1. 1T-VTe2 (P-3m1), +6.75% shear strain between [1-100] and [11-20]: r2SCAN+D3(BJ) (remark: without LO-TO splitting) top zone-centre optical mode 268 cm^-1
2. Fe1 Mn2 Pd1 (Pmm2), under an applied pressure of 4 GPa: PBEsol (remark: doubtful; without LO-TO splitting) top zone-centre optical mode 297 cm^-1
3. Zr5Mo2 (I4/mmm): r²SCAN (remark: without LO-TO splitting) top zone-centre optical mode 207 cm^-1
4. Hg2 Mg1 S3 (Cc): MACE-MPA-0 (machine-learned potential) (remark: without LO-TO splitting) top zone-centre optical mode 313 cm^-1
5. As3 Ga3 In1 Sb1 (Pm): PBEsol (remark: without LO-TO splitting) top zone-centre optical mode 247 cm^-1
6. Co1 Ir1 V1 (P63/mmc), +0.75% equibiaxial strain in (0001): HSE06 (remark: without LO-TO splitting) top zone-centre optical mode 280 cm^-1
7. Ba4 Bi1 O8 Ta1 (Cmmm): SevenNet-0+D3(BJ) (machine-learned potential) (remark: without LO-TO splitting) top zone-centre optical mode 769 cm^-1
8. In1 Zr3 (Pm-3n): r²SCAN (remark: without LO-TO splitting) top zone-centre optical mode 244 cm^-1
9. Hg1 Si1 Sr1 (P63/mmc): PBEsol (remark: without LO-TO splitting) top zone-centre optical mode 267 cm^-1
10. Ag1 Al2 Li1 Se4 (I-42m), +3.6% [110]/[001] shear strain: r²SCAN (remark: without LO-TO splitting) top zone-centre optical mode 410 cm^-1
11. Pd1 Rh2 Zn3 (P4/mmm): MACE-MPA-0 (machine-learned potential) (remark: without LO-TO splitting) top zone-centre optical mode 193 cm^-1
12. cubic CaF2: r²SCAN (remark: without LO-TO splitting) top zone-centre optical mode 331 cm^-1; vs experiment: highest zone-centre phonon = 320 cm⁻¹ (fluorite, Raman spectroscopy)
13. titanite-type CaGe2O5 (C2/c): PBEsol (remark: without LO-TO splitting) top zone-centre optical mode 841 cm^-1
14. Ag3 F7 Si1 (Cm): PBEsol (remark: without LO-TO splitting) top zone-centre optical mode 696 cm^-1
15. C2 Sc3 (P-3m1): PBEsol (remark: without LO-TO splitting) top zone-centre optical mode 596 cm^-1
16. I3 Li1 V1 (P63/mmc): HSE06 (remark: not the ground state; without LO-TO splitting) top zone-centre optical mode 237 cm^-1